DFT results

Calculations on Ti2IrSi2 [P4/mbm] with BLYP yield a volume of 15 Å³/atom. Calculations on SiC [I212121] (at 5 GPa) with non-SCC DFTB (tight binding) yield a volume of 12 Å³/atom. Measurements on SiC (R3m) at ambient pressure find a volume of 10.35 Å³/atom (diffraction).